First-principles data

We ran r2SCAN+rVV10 on AgPaCl6 (C2/m) and found that its cell volume per atom is 27.4 A^3/atom.

We ran r²SCAN on MnCuO3F (Imma, orthorhombic) and found that its cell volume per atom is 9.5 A^3/atom.

When a disordered solid solution of In4.5Sc1.5WO12 (R-3, rhombohedral) is calculated with r²SCAN, the cell volume per atom is 12.1 A^3/atom.

When a disordered solid solution of Mn2.5Zr2.5Si3 (P63/mcm, hexagonal) is calculated with r²SCAN, the cell volume per atom is 16.6 A^3/atom.

When a random alloy of YSi0.25Co0.75 (Cmcm) is calculated with r²SCAN, the cell volume per atom is 21.3 A^3/atom.

When a disordered solid solution of SnxPt1−xO2 (x = 0.75) (P42/mnm, tetragonal) is calculated with r²SCAN, the cell volume per atom is 11.8 A^3/atom.

When a disordered solid solution of HfxNb1−xO2 (x = 0.625) (P21/c, monoclinic) is calculated with r²SCAN, the cell volume per atom is 11.4 A^3/atom.

When Eu2CoS2O14Te2 (P-1, triclinic) is calculated with r²SCAN, the cell volume per atom is 13.9 A^3/atom.

When a disordered solid solution of Ti2GaC0.5N0.5 (P63/mmc, hexagonal) is calculated with r²SCAN, the cell volume per atom is 13.2 A^3/atom.

We ran r²SCAN on a disordered solid solution of SixIr1−xC (x = 0.633) (F-43m, cubic) and found that its cell volume per atom is 11.1 A^3/atom.

When MgS2O7 (P-1, triclinic) is calculated with r²SCAN, the cell volume per atom is 13.5 A^3/atom.

We ran r2SCAN+rVV10 on Zn2CdMgSe4 (I-42m, tetragonal) and found that its cell volume per atom is 24.7 A^3/atom.

We ran r²SCAN on a disordered solid solution of BaMoxW1−xO4 (x = 0.75) (I41/a, tetragonal) and found that its cell volume per atom is 16.8 A^3/atom.

Experimentally, Ag2GeS3 (Cmc21) has a volume of 22.06 Å³/atom (diffraction). We ran r²SCAN on Ag2GeS3 (Cmc21, orthorhombic) and found that its cell volume per atom is 22.4 A^3/atom.

We ran r2SCAN+rVV10 on MgBi2 (P4/nmm) and found that its cell volume per atom is 30.6 A^3/atom.

We ran r²SCAN on Sc5Ge2Te2 (Cmce, orthorhombic) and found that its cell volume per atom is 22.0 A^3/atom.

When Sr2S (P4/nmm, tetragonal) is calculated with r2SCAN+rVV10, the cell volume per atom is 36.3 A^3/atom.

We ran r²SCAN on Al8Mo3 (C2/m, monoclinic) and found that its cell volume per atom is 14.9 A^3/atom.

We ran r²SCAN on a disordered solid solution of Fe1−xMox (x = 0.75) (Im-3m, cubic) and found that its cell volume per atom is 14.8 A^3/atom.

Experimentally, FeBaO3 (R3m) has a volume of 13.08 Å³/atom (293 K, diffraction). When cubic FeBaO3 (Pm-3m, cubic) is calculated with r2SCAN+U, the cell volume per atom is 12.4 A^3/atom.

We ran r²SCAN on a disordered solid solution of Ca2Ge0.375Si0.625O4 (Pnma, orthorhombic) and found that its cell volume per atom is 14.0 A^3/atom.

When a random alloy of ZnSe0.491S0.509 (F-43m) is calculated with r²SCAN, the cell volume per atom is 21.1 A^3/atom.

In the lab, PtS (P42/mmc) shows a volume of 18.36 Å³/atom (diffraction). We ran r²SCAN on tetragonal PtS and found that its cell volume per atom is 18.7 A^3/atom.

We ran r²SCAN on a disordered solid solution of YxLa1−xB4 (x = 0.5) (P4/mbm, tetragonal) and found that its cell volume per atom is 10.7 A^3/atom.